MgHfSe3 (space group R-3) was studied in N12-SX, where its calculated smallest valence-to-conduction band gap at the same k-point equals 2.611 eV.
In the lab, RuSi (P213) shows a band gap of 0.26 eV (electrical transport). FeSi-type RuSi (space group P213, cubic) was studied in GAM, where its calculated smallest valence-to-conduction band gap at the same k-point equals 0.258 eV.
InAl2N3 (space group Imm2, orthorhombic) ((010)-plane biaxial strain: -0.5%) was studied in HSE06, where its calculated smallest valence-to-conduction band gap at the same k-point equals 3.017 eV.
In the lab, SiC (3C, F-43m) shows a smallest direct gap of 6.0 eV (298 K). SiC (space group P42/mnm, tetragonal) was studied in PBE0, where its calculated smallest valence-to-conduction band gap at the same k-point equals 4.589 eV.